Simulation summary

compound & symmetry & system & functional & remark & calculated energy band gap [eV] & measured \\
\hline
SiGe & P3m1 & - & HSE06 hybrid DFT & - & 1.0 & Si0.5Ge0.5 (alloy, amorphous): optical gap = 1.43 eV (film, hydrogenated a-Si,Ge:H, about 50 at.% Ge, magnetron sputtered, Tauc plot) \\
orthorhombic strontium dihydride & - & -2.4% isotropic strain within the (001) plane & WC & - & 2.9 & - \\
GaAlAsSb & R3m & +1.5% isotropic strain within the (0001) plane & DFT (PBEsol) & - & 0.3 & - \\
Si5Ge3 & P-43m & - & GW (G0W0@PBEsol) & - & 0.9 & - \\
GeTiO4 & Cmmm & - & PBE0 & - & 3.5 & - \\
VTiTe4 & P2/m & - & DFT (PBE) & - & 0.0 & - \\
VNbO4 & Pmma & no spin & HSE06 hybrid DFT & - & 0.0 & - \\
Pb3SnTi2O9 & Cmmm & - & r2SCAN meta-GGA & - & 2.7 & - \\
Cu2InScO4 & P-3m1 & - & HSE06 hybrid DFT & - & 2.2 & - \\
ScB5N6 & P-6m2 & on the lattice of AlB5N6 & DFT-LDA & - & 0.0 & - \\
CsInCl3 & P63/mmc & - & HSE03 & - & 0.0 & CsInCl3 (charge-ordered distorted double perovskite, I4/m): optical gap = 3.0 eV (300 K, optical absorbance) \\
GeSiO4 & R-3m & - & HSE06@PBE & - & 5.9 & - \\
LuAlTa2O8 & P2 & with the lattice vectors of LuScTa2O8 & mBJ & - & 4.7 & - \\
LaHfNO2 & I212121 & - & DFT (PBEsol) & - & 2.4 & LaHfNO2 (Pnma): band gap = 3.35 eV \\
PtPdSe4 & P21/c & - & rev-vdW-DF2 & doubtful: the gap is so narrow that the bands may be crossed or inverted & 0.1 & - \\
HfSn3O8 & Cmmm & - & HSE06@PBE & - & 2.5 & - \\